Relaxed structures from a DFT study of interstitial N in TiO2 (I41/amd)

They can include metastable forms and reference structures, such as a clean host or a free molecule. Learned potentials proposed many of the starting structures, and made any amorphous part.

A periodic cell (NO48Ti24, charge +1), relaxed in r2SCAN with forces of up to 0.41 eV/Å left:
73
Lattice="0 0 9.58 -7.5551 7.5551 0 -9.4438 -1.8888 4.79" pbc="T T T"
Ti -3.861 2.836 1.177
Ti -7.411 6.656 1.233
O -5.688 2.853 1.604
O -9.398 6.574 1.6
O -7.561 2.833 3.166
O -3.805 2.8 3.203
O -11.294 6.663 3.164
O -7.493 6.673 3.182
Ti -5.619 -0.979 3.55
Ti -9.425 2.9 3.545
Ti -9.402 6.646 3.538
Ti -5.707 2.79 3.617
O -5.65 0.916 3.98
O -9.5 1.029 4.043
O -1.806 0.987 3.98
O -13.226 4.712 3.974
O -5.641 4.676 4.044
O -9.416 4.776 3.998
N -8.388 -0.882 5.5
O -13.16 2.81 5.535
O -5.606 -1.006 5.555
O -5.852 2.766 5.604
O -9.321 2.942 5.605
O -9.455 6.675 5.572
O -9.817 -0.845 5.704
Ti -5.573 0.858 5.95
Ti -1.798 0.986 6.01
Ti -9.646 1.219 6.016
Ti -13.177 4.673 5.987
Ti -5.692 4.661 6.013
Ti -9.425 4.854 6.005
O -7.839 0.265 6.101
O -3.793 0.962 6.353
O -11.413 1.08 6.415
O -11.297 4.678 6.402
O -7.551 4.82 6.417
O -15.009 4.42 6.474
O -5.823 0.954 7.836
O -9.432 1.097 7.933
O -1.916 0.99 7.963
O -5.668 4.732 7.986
O -13.184 4.782 7.994
O -9.429 4.818 7.995
Ti -11.395 0.959 8.419
Ti -3.757 0.955 8.354
Ti -15.042 4.655 8.414
Ti -11.312 4.735 8.391
Ti -7.545 4.788 8.408
Ti -7.611 0.897 8.495
O -7.573 -0.969 8.781
O -3.864 2.822 8.765
O -11.352 2.862 8.8
O -7.563 2.88 8.789
O -11.35 6.648 8.772
O -7.495 6.696 8.834
O -7.548 0.943 10.348
O -3.735 0.966 10.349
O -11.328 0.964 10.372
O -15.071 4.691 10.395
O -11.317 4.74 10.373
O -7.551 4.763 10.385
Ti -7.566 2.899 10.729
Ti -7.477 -1.011 10.77
Ti -11.352 2.875 10.778
Ti -11.252 6.638 10.761
O -5.61 -0.954 11.135
O -9.415 -0.911 11.217
O -13.231 2.769 11.168
O -9.439 2.858 11.174
O -7.479 -0.889 12.673
O -11.331 2.873 12.755
Ti -9.354 -0.858 13.204
Ti -13.216 2.829 13.153

A periodic cell (NO48Ti24, charge +2, atomic moments summing to 0.8 μB), relaxed in r2SCAN with forces of up to 0.47 eV/Å left:
73
Lattice="0 0 9.58 -7.5551 7.5551 0 -9.4438 -1.8888 4.79" pbc="T T T"
Ti -3.788 2.822 1.224
Ti -7.546 6.619 1.204
O -5.672 2.791 1.607
O -9.42 6.604 1.72
O -7.554 2.838 3.196
O -3.783 2.818 3.186
O -11.338 6.569 3.178
O -7.562 6.596 3.238
Ti -5.698 -0.904 3.584
Ti -9.409 2.773 3.618
Ti -5.67 2.833 3.603
Ti -9.444 6.619 3.641
O -9.404 0.939 4.004
O -5.643 0.942 4.013
O -1.904 0.922 4.026
O -13.249 4.729 4.009
O -9.436 4.717 4.047
O -5.662 4.71 4.028
O -9.503 -0.959 5.579
O -5.627 -0.959 5.592
O -13.247 2.817 5.591
O -9.443 2.807 5.605
O -5.719 2.823 5.594
O -9.508 6.609 5.649
Ti -9.466 4.722 5.912
Ti -9.438 0.925 5.998
Ti -5.672 0.929 5.998
Ti -1.886 0.965 6.034
Ti -13.278 4.727 5.959
Ti -5.667 4.695 5.989
O -11.347 0.913 6.398
O -7.558 0.907 6.411
O -3.792 1.012 6.387
O -11.326 4.584 6.439
O -15.124 4.739 6.422
O -7.633 4.691 6.504
O -9.452 0.89 7.979
O -5.669 0.903 8.003
O -1.884 1.056 7.972
O -13.293 4.721 7.995
O -5.633 4.669 7.993
O -9.523 5.094 8.235
Ti -11.556 4.499 8.343
Ti -11.329 0.86 8.368
Ti -7.578 0.934 8.394
Ti -3.812 1.1 8.351
Ti -15.198 4.727 8.447
Ti -7.406 4.713 8.428
O -11.171 6.534 8.487
O -7.551 -0.951 8.816
O -11.288 2.763 8.776
O -7.626 2.84 8.788
O -3.792 2.866 8.791
N -9.839 6.301 8.772
O -7.366 6.615 8.806
O -3.762 0.865 10.286
O -11.389 4.732 10.303
O -7.586 0.949 10.379
O -11.314 0.95 10.377
O -15.154 4.702 10.408
O -7.55 4.725 10.395
Ti -7.546 -0.932 10.789
Ti -11.316 2.812 10.811
Ti -7.567 2.831 10.784
Ti -11.29 6.575 10.856
O -9.443 -0.982 11.195
O -5.658 -0.942 11.182
O -13.225 2.836 11.19
O -9.448 2.861 11.208
O -7.545 -0.891 12.772
O -11.324 2.833 12.776
Ti -9.441 -0.966 13.172
Ti -13.172 2.882 13.184
